formula; space group; functional; remark; compression modulus [GPa]; measured
NbV2W3; Cmmm; SevenNet-l3i5 (machine-learned potential); -; 268; -
AlIn₅As₆; Cm; MACE-MPA-0 (machine-learned potential); -; 55; -
Sn5C3; P-43m; DFT-PBE; -; 79; -
body-centered cubic lithium metal; -; PW91; -; 13; bulk modulus = 11.43 GPa (295 K, average of several measurements)
BiCoTi; F4̄3m; PET-OMat-S (machine-learned potential); -; 125; -
HgCdBa₂Te₄; Pmn2₁; MACE-MPA-0 (machine-learned potential); -; 23; -
Ga₃GdO₆; R3; SevenNet-l3i5 (machine-learned potential); -; 153; -
PdPtGeSi; Pm; SevenNet-l3i5 (machine-learned potential); -; 141; -
B2 rhodium aluminide; Pm3̄m; DFT-PBEsol; -; 209; -
NiIrFe₂; P2/m; SevenNet-l3i5 (machine-learned potential); not the ground state; 291; -
lead scandium tantalate; Amm2; DFT-PBEsol; -; 120; -
B2 SiRu; -; DFT-PBE; -; 258; -
B4 zinc(II) oxide; -; PET-MAD-S 1.6 (machine-learned potential); -; 148; bulk modulus = 143 GPa
K8Te3Se; Pm-3m; MACE-MPA-0+D3(BJ) (machine-learned potential); -; 13; -
V₂TaN₃; Cm; MACE-MPA-0 (machine-learned potential); -; 291; -
CoCu; P63/mmc; EAM (force field); -; 134; -
Ga₂AlP₃; P3m1; DFT-PBEsol; -; 85; -
V; Im-3m; DFT-PBEsol; -; 199; bulk modulus = 160 GPa (298 K)
SnSi3; P-4m2; DFT (r2SCAN); -; 78; -
rock salt lead(II) selenide; -; DFT-PBE; -; 47; bulk modulus = 47.9 GPa (rock salt, 298 K, high-pressure neutron powder diffraction)
gallium(II) telluride; P6₃mc; MACE-MPA-0+D3(BJ) (machine-learned potential); -; 31; GaTe (C2/m): bulk modulus = 30 GPa (lattice constants under pressure)
In₂Ca₃; P4/mbm; SevenNet-l3i5 (machine-learned potential); -; 30; -
HgCd2S2Se; P3m1; DFT-PBEsol; -; 58; -
alpha-tungsten; -; SevenNet-0 (machine-learned potential); -; 300; bulk modulus = 308 GPa (bcc)